DFT results

PBEsol run on AlN (F-43m) finished: v_L (polycrystal) = 10.52 km/s, shear sound speed (polycrystalline) = 6.052 km/s, Debye temperature from elastic constants = 914.1 K; vs experiment: AlN (P63mc): longitudinal speed of sound = 10.45 km/s (ceramic, sintered, 4-6 um grains, 1-2% voids), transverse speed of sound = 6280 m/s (ceramic), Debye temperature = 967 K (from elastic constants, from the measured elastic constants of Gerlich)
PBE run on c-BAs finished: v_L (polycrystal) = 7.652 km/s, shear sound speed (polycrystalline) = 4.950 km/s, Debye temperature from elastic constants = 671.5 K; vs experiment: Debye temperature = 800 K (zincblende)
PBEsol run on Cd3ZnTe3S (R3m) finished: v_L (polycrystal) = 3.509 km/s, shear sound speed (polycrystalline) = 1.704 km/s, Debye temperature from elastic constants = 183.4 K
PW91 run on B1 MgO finished: v_L (polycrystal) = 9.433 km/s, shear sound speed (polycrystalline) = 5.842 km/s, Debye temperature from elastic constants = 903.0 K; vs experiment: longitudinal speed of sound = 9.71 km/s (rock salt, polycrystal), transverse speed of sound = 6.05 km/s (298 K), Debye temperature = 940 K
PET-MAD-S 1.6 (machine-learned potential) run on ordered In0.75Ga0.25Sb0.75P0.25 (R3m) finished: v_L (polycrystal) = 3.824 km/s, shear sound speed (polycrystalline) = 2.079 km/s, Debye temperature from elastic constants = 220.0 K
PET-MAD-S 1.6 (machine-learned potential) run on Sn5SiGe6 (P31m) finished: v_L (polycrystal) = 4.246 km/s, shear sound speed (polycrystalline) = 2.438 km/s, Debye temperature from elastic constants = 267.1 K
PET-OMAD-S (machine-learned potential) run on Nowotny–Juza LiZnAs finished: v_L (polycrystal) = 4.839 km/s, shear sound speed (polycrystalline) = 2.933 km/s, Debye temperature from elastic constants = 375.8 K
PBEsol run on Ti4Pt4SiGe3 (P-43m) finished: v_L (polycrystal) = 5.131 km/s, shear sound speed (polycrystalline) = 2.602 km/s, Debye temperature from elastic constants = 337.0 K
PET-OMat-S+D3(BJ) (machine-learned potential) run on HgTe (F-43m) finished: v_L (polycrystal) = 2.840 km/s, shear sound speed (polycrystalline) = 1.437 km/s, Debye temperature from elastic constants = 146.4 K; vs experiment: longitudinal speed of sound = 2.76 km/s (298 K), Debye temperature = 141.5 K
r2SCAN run on LiGaGe (F-43m) finished: v_L (polycrystal) = 4.947 km/s, shear sound speed (polycrystalline) = 3.031 km/s, Debye temperature from elastic constants = 382.4 K
PBE run on ordered Na2Si0.5Ge0.5O3 (Cm) finished: v_L (polycrystal) = 5.846 km/s, shear sound speed (polycrystalline) = 3.275 km/s, Debye temperature from elastic constants = 451.7 K
r2SCAN run on NaCl-type CaS finished: v_L (polycrystal) = 6.801 km/s, shear sound speed (polycrystalline) = 4.122 km/s, Debye temperature from elastic constants = 475.8 K
GFN1-xTB (tight binding) run on ordered In0.75Al0.125Ga0.125P (Pm) finished: v_L (polycrystal) = 4.984 km/s, shear sound speed (polycrystalline) = 2.547 km/s, Debye temperature from elastic constants = 289.8 K
PBEsol run on Mg3Zn2CdTe6 (P31m) finished: v_L (polycrystal) = 3.558 km/s, shear sound speed (polycrystalline) = 1.743 km/s, Debye temperature from elastic constants = 184.4 K
PBE+D3(BJ) run on ordered GaAs0.25P0.75 (P-43m) finished: v_L (polycrystal) = 5.777 km/s, shear sound speed (polycrystalline) = 3.315 km/s, Debye temperature from elastic constants = 395.8 K
SevenNet-0 (machine-learned potential) run on zinc-blende BP (F-43m) finished: v_L (polycrystal) = 9.644 km/s, shear sound speed (polycrystalline) = 4.822 km/s, Debye temperature from elastic constants = 710.7 K; vs experiment: Debye temperature = 985 K
MACE-MPA-0 (machine-learned potential) run on AlGaNP (Pmn21) finished: v_L (polycrystal) = 6.184 km/s, shear sound speed (polycrystalline) = 3.380 km/s, Debye temperature from elastic constants = 449.2 K
PET-OMAD-S (machine-learned potential) run on cubic GaP finished: v_L (polycrystal) = 5.764 km/s, shear sound speed (polycrystalline) = 3.286 km/s, Debye temperature from elastic constants = 399.9 K; vs experiment: longitudinal speed of sound = 6.32 km/s (298 K), transverse speed of sound = 3.75 km/s, Debye temperature = 446 K (300 K)
GFN1-xTB (tight binding) run on GaAl5AsP5 (Pmm2) finished: v_L (polycrystal) = 6.499 km/s, shear sound speed (polycrystalline) = 3.584 km/s, Debye temperature from elastic constants = 427.3 K
GFN1-xTB (tight binding) run on Si7C (P-43m) finished: v_L (polycrystal) = 8.736 km/s, shear sound speed (polycrystalline) = 4.753 km/s, Debye temperature from elastic constants = 592.7 K
PET-MAD-S 1.6 (machine-learned potential) run on GaSb-I finished: v_L (polycrystal) = 3.962 km/s, shear sound speed (polycrystalline) = 2.273 km/s, Debye temperature from elastic constants = 244.9 K; vs experiment: longitudinal speed of sound = 4.26 km/s (298 K), transverse speed of sound = 2.52 km/s, Debye temperature = 265 K
r2SCAN+D3(BJ) run on ordered SrSe0.75S0.25 (Pm-3m) finished: v_L (polycrystal) = 4.594 km/s, shear sound speed (polycrystalline) = 2.730 km/s, Debye temperature from elastic constants = 290.9 K
PBE run on c-Si finished: v_L (polycrystal) = 8.699 km/s, shear sound speed (polycrystalline) = 5.243 km/s, Debye temperature from elastic constants = 631.3 K; vs experiment: longitudinal speed of sound = 8.4 km/s (298 K), transverse speed of sound = 5.34 km/s, Debye temperature = 625 K (diamond, mean value)
r2SCAN run on In6P4SbAs (C222) finished: v_L (polycrystal) = 4.495 km/s, shear sound speed (polycrystalline) = 2.462 km/s, Debye temperature from elastic constants = 270.3 K